DFT results

| crystal | symmetry | case | experimental value | method | remark | result |
|---|---|---|---|---|---|---|
| MgCd$_{2}$ZnS$_{4}$ | P3m1, #156 | (11-20) surface, 6.0 Å thick film | - | PW91 | doubtful: it includes the strain energy of another functional's geometry | surface energy 0.43 J/m2 |
| indium sulphide | Cc, #9 | Mg-on-In substitution (4-fold site), 25% Mg doping | - | DFT (PBEsol) | - | net spin moment of the cell 1 μB; largest spin moment on one atom 0.329 μB |
| rock-salt LaSe | Fm-3m | (001) surface, 12.2 Å film | - | PET-OMAD-S (machine-learned potential) | - | surface energy 0.45 J/m2 |
| β-tin(IV) nitride | - | (0001) surface, 5.2 Å thick film | - | vdW-DF | doubtful: it includes the strain energy of another functional's geometry | surface energy 1.39 J/m2 |
| ScAlN$_{2}$ | P4/mmm, #123 | - | - | DFT (PBE) | - | energy of mixing from ScN and AlN in the Fm-3m structure 178.0 meV/atom; shear modulus (Hill average) 167.3 GPa; Young's modulus (Hill average) 397.4 GPa; Poisson's ratio (Hill average) 0.188; longitudinal speed of sound in a polycrystal 10.33 km/s; transverse speed of sound in a polycrystal 6.404 km/s |
| InAlNSb | R3m | - | - | PET-MAD-S 1.6 (machine-learned potential) | - | elastic constant C44 23.72 GPa; Poisson's ratio (Hill average) 0.332; longitudinal speed of sound in a polycrystal 4.395 km/s; transverse speed of sound in a polycrystal 2.204 km/s; elastic Debye temperature 264.3 K |
| W$_{3}$MoSe$_{8}$ | P-6m2, #187 | Cr-on-W substitution (site 2 of 2), substitution level 1/9 | - | rev-vdW-DF2 | doubtful | lattice constant a 3.297 Å; lattice constant c 26.09 Å; mean distance from the doped site to its 6 nearest neighbours 2.463 Å; change in volume per atom -0.642 % |
| VSnO$_{4}$ | Cmmm, #65 | neutral missing vanadium atom, pure-element reservoirs, 24-atom supercell | - | LAK | doubtful: it includes the strain energy of another functional's geometry | formation energy 9.51 eV |
| L12 Pd$_{3}$Au | Pm-3m, #221 | - | - | DFT (PBEsol) | - | density 14.18 g/cm³; mean distance to the nearest neighbour 2.775 Å; lattice constant a 3.925 Å; mean distance from Pd to its 12 nearest neighbours 2.775 Å; mean distance from Au to its 12 nearest neighbours 2.775 Å |
| lutetium nickel borocarbide | I4/mmm, #139 | (100) surface, 3.4 Å thick film | - | DFT (r2SCAN) | doubtful: it includes the strain energy of another functional's geometry | surface energy 2.41 J/m2 |
| In$_{3}$Ga$_{2}$ | I4/mmm, #139 | Mg-on-In substitution (12-fold site), substitution level 1/15 | - | DFT (PBE) | doubtful | substitution energy -0.11 eV |
| Cr$_{3}$B$_{4}$ | Immm, #71 | (100) surface, 5.8 Å thick film | - | DFT-LDA | doubtful | density of states within about 0.2 eV of the Fermi level 0.815 states/eV per atom |
| ZnSnCTe | R3m | neutral Sn-on-Zn antisite, 28-atom cell | - | DFT (PBEsol) | - | density of states within about 0.4 eV of the Fermi level 0.234 states/eV per atom |
| fct CoPt | - | - | net moment = 1.2 μB/atom | DFT (PBEsol) | - | magnetic moment 1.10 μB/atom |
| GaAlAsP | Cm | - | - | DFT (r2SCAN) | - | volume 21.6 Å³/atom |
| TaWSSe$_{3}$ | P3m1, #156 | neutral S self-interstitial, pure-element reservoirs, 24-atom supercell | - | DFT (r2SCAN) | doubtful: it includes the strain energy of another functional's geometry | formation energy 1.89 eV |